PBE gives SSe$_{2}$Y$_{2}$ (P$\bar{6}$m2, no. 187) (under biaxial strain of -1% in the (0001) plane) a computed smallest direct gap of 1.631 eV. PBEsol predicts that GaIn$_{2}$N$_{3}$ (Pm, no. 6) (+2.4% uniaxial strain parallel to [010]) (remark: doubtful: the gap is so narrow that the bands may be crossed or inverted) has a computed smallest direct gap of 0.078 eV. HSE06 gives HfO$_{6}$Sn$_{2}$Ti (Fm$\bar{3}$m, no. 225) a computed smallest direct gap of 2.713 eV. HSE06@PBE gives a sheet of tungsten disulfide a computed smallest direct gap of 2.343 eV. HSE06@PBE predicts that GeMg$_{2}$O$_{6}$Si (R3, no. 146) (under biaxial strain of +2% in the (0001) plane) has a computed smallest direct gap of 6.003 eV. GW (G0W0 from PBE) predicts that 2H-Si$_{0.5}$Ge$_{0.5}$ has a computed smallest direct gap of 0.921 eV. HSE06@PBE gives Ba2YNbO6 (Fm-3m) (+3.6% shear strain between [110] and [001]) a computed smallest direct gap of 4.774 eV. In the lab, unstrained Ba2YNbO6 (Fm-3m) shows a band gap of 3.8 eV (powder, diffuse reflectance). HSE06@PBE predicts that Ag$_{6}$BiSbSe$_{6}$ (R3, no. 146) (shear strain of +3% between the [11$\bar{2}$0] and [1$\bar{1}$00] directions) has a computed smallest direct gap of 1.931 eV.